Simulation summary

Formula & Space group & Case & Method & Remark & Result & expt. \\
\hline
BaIr2Sb2 & I4/mmm & - & PBEsol & without LO-TO splitting & highest zone-center phonon frequency 203 cm-1 & - \\
Mg2GeO4 & Fd-3m & -1.5% uniaxial strain along [001] & vdW-DF2 & - & lowest optical phonon at the zone centre (negative if imaginary) 195.7 cm⁻¹ & - \\
CsLaS₂O₈ & P-3m1, no. 164 & - & r²SCAN & without LO-TO splitting & highest zone-center phonon frequency 1280 cm-1 & - \\
Ga₅Al₂P₃Sb₄ & R3m, no. 160 & +3% equibiaxial strain in (0001) & r²SCAN & - & volume 26.3 Å³/atom & - \\
CsIrSe₂ & P6₃/mmc, no. 194 & constrained to the CsIrS₂ lattice & HSE06 & - & theoretical band gap 1.99 eV & - \\
Ba₄Mn₄Sn₃Ge & I4mm, no. 107 & - & HSE06 & not the ground state; doubtful & volume 31.1 Å³/atom & - \\
YAgCuIn & F-43m, no. 216 & - & HISS+SOC & - & theoretical band gap 0.00 eV & - \\
2H-tantalum diselenide & - & +1.6% strain applied along the [1-100] axis & rev-vdW-DF2 & - & density of states within about 0.2 eV of the Fermi level 0.838 states/eV per atom; energy relative to the unstrained cell 2.371 meV/atom; uniaxial stress, positive in tension 2.142 GPa & - \\
In₅P₃As₂ & I-4m2, no. 119 & - & r²SCAN & - & theoretical band gap 0.62 eV & In5P3As2 (alloy, F-43m): band gap = 0.93 eV (film, 4 K, photoluminescence) \\
TaMoN & P4/nmm, no. 129 & - & PET-OMAD-S (machine-learned potential) & - & bulk modulus 307 GPa & - \\
Y₂Rh₂PbSi & Imma, no. 74 & - & LDA & - & density of states within about 0.4 eV of the Fermi level 0.691 states/eV per atom & - \\
HgPbF₆ & R-3, no. 148 & constrained to the HgSnF₆ lattice & DD-r2SCANH & - & theoretical smallest direct gap 4.980 eV & - \\